DFT results

1. Mn1 O2 S2 Sr2 Zn1 (P3m1, No. 156): HSE06 computed energy gap 2.57 eV
2. Fe2 Ni2 Ta1 Zn1 (Imm2, No. 44), 1/1 superlattice: LDA computed energy gap 0.00 eV
3. Ba1 Ca1 Cu1 Li1 O4 (Pmm2, No. 25), 2/2 superlattice: HSE06 computed energy gap 1.82 eV
4. Ba2 Ge4 In1 Pt2 Sn1 (P4mm, No. 99), 2/2 superlattice: HSE06 computed energy gap 0.00 eV
5. Al1 Hf1 N1 Ti2 (Cmcm, No. 63): HISS computed energy gap 0.00 eV
6. Cd1 Mn1 Se2 (P-3m1, No. 164), 1/1 superlattice: WC computed energy gap 0.00 eV
7. Al3 Co1 Ni2 Pt1 Ru1 (R3m, No. 160), 1/1 superlattice: PBEsol+DMFT computed energy gap 0.00 eV
8. Co2 Ga1 Mo1 (I4/mmm, No. 139): PBEsol computed energy gap 0.00 eV
9. 3R-TaSe2: HSE06+D3(BJ) computed energy gap 0.00 eV [observed: band gap = 0 eV (a metal, no gap)]
10. Co2 Ni1 Ru3 (P3m1, No. 156): MS0 computed energy gap 0.00 eV
11. Ni2 Pt2 Ti1 (P2/m, No. 10), 1/1 superlattice: HSE06 computed energy gap 0.00 eV
12. O3 Sr2 V1 (P-3m1, No. 164): HSE12s (remark: not the ground state) computed energy gap 2.56 eV
13. Nb4Co4InGa (P4/m), 1 + 1 superlattice: PBEsol computed energy gap 0.00 eV
14. Bi2TaNbO8 (P-1), 2 + 2 superlattice: mTASK computed energy gap 3.24 eV
15. Au1 In1 (Pnma, No. 62): HSE12s+SOC computed energy gap 0.00 eV [observed: Au1 In1 (phase not stated): band gap = 0 eV (a metal, no gap)]
16. Hf1 O2 (Pmn2_1, No. 31): PBEsol computed energy gap 3.72 eV [observed: Hf1 O2 (monoclinic, P21/c): band gap = 5.8 eV]